Calculated properties

DFT-LDA gives a sheet of SnSeTe (on the lattice of MoSeTe) (remark: without LO-TO splitting) a top zone-centre optical mode of 168 cm-1.
PET-OMat-S (machine-learned potential) predicts that RuNiAl2 (space group P4/mmm, tetragonal) (-1% uniaxial strain along [100]) has a lowest zone-centre optic mode frequency (negative when imaginary) of 162.3 cm-1.
MACE-MPA-0+D3(BJ) (machine-learned potential) predicts that Mg2Zn3O5 (space group I-4m2) has a lowest zone-centre optic mode frequency (negative when imaginary) of 94.43 cm-1.
GFN1-xTB (tight binding) predicts that ordered AlP0.5As0.5 (space group R3m, rhombohedral) has an average volume per atom of 21 Å³/atom.
PET-MAD-S 1.6 (machine-learned potential) predicts that InHgS (space group P4/mmm) has a formation energy from the elements of 0.1 eV/atom.
Experimentally, NiCl2 (R-3m) has an ordered moment of 2.11 μB (for Ni). DFT (r2SCAN) predicts that NiCl2 (nickel dichloride) (space group Fm-3m, cubic) has a Fermi-surface average of vF of 1.576 10⁵ m/s and a highest spin moment of any atom of 1.464 Bohr magnetons.
DFT (PBEsol) predicts that HfZr3O8 (space group Amm2) (-1.5% biaxial strain in the (010) plane) has a d_max from Zr to its first coordination shell of 2.093 angstrom and a relative change in the (010) interplanar spacing of 1.206 %.
r2SCAN+D3(BJ) gives In2GaAlSb4 (space group P3m1) (remark: doubtful) a near-Fermi-level density of states (DOS, window half-width ≈ 0.2 eV) of 0.016 states/eV per atom.
Experiment gives Rh (Fm-3m) a shear modulus of 147 GPa (fcc, 298 K, annealed), a Young's modulus of 386 GPa (fcc), a C11 of 412.6 GPa (single crystal, 300 K) and a C12 of 194 GPa (single crystal). DFT (PBE) gives Rh (metallic rhodium) a near-Fermi-level density of states (DOS, window half-width ≈ 0.2 eV) of 1.359 states/eV per atom, a Fermi-surface average of vF of 5.928 10⁵ m/s, a polycrystalline shear modulus in the Voigt-Reuss-Hill approximation of 158.3 GPa, a Hill Young's modulus EH of 395.6 GPa, a C11 of 423.8 GPa and a C12 of 182.5 GPa.
DFT (PBEsol) gives CaMg2Bi2 (space group P-3m1, trigonal) (+0.5% biaxial strain in the (0001) plane) a lowest zone-centre optic mode frequency (negative when imaginary) of 57.06 cm-1.
PBE+U predicts that Gd2Ti2O5Te2 (space group I4/mmm, tetragonal) has an average volume per atom of 19 Å³/atom.
Experiment gives K6MnTe4 (P63mc) a volume of 39.30 Å³/atom (diffraction). DFT (PBEsol) predicts that K6MnTe4 (space group P63mc) (spins ferromagnetic) has an average volume per atom of 38 Å³/atom.
rSCAN gives zinc-blende GaBi (space group F-43m) (-0.5% uniaxial strain along [110]) a calculated band-gap energy of 0.0 eV.
DFT-LDA gives YInN2 (space group P4/mmm, tetragonal) a lowest zone-centre optic mode frequency (negative when imaginary) of 113.7 cm-1.
PET-OMat-S (machine-learned potential) gives a sheet of NbS2 (+3% biaxial strain in its plane) a strain-induced change in total energy of 22.95 meV atom⁻¹ and a mean in-plane 2D stress (positive = tensile) of 3.483 N/m.
DFT (PBEsol) gives ScAl2GaN4 (space group Cm, monoclinic) (at 7.5 GPa) an a-axis length of 11.49 angstrom, a lattice constant b of 3.192 angstrom, a lattice parameter c of 5.574 angstrom, a density of 4.190 g/cm³, an avg. NN distance rNN of 1.896 angstrom and an average distance from the Al site to its 4 nearest neighbors of 1.890 angstrom.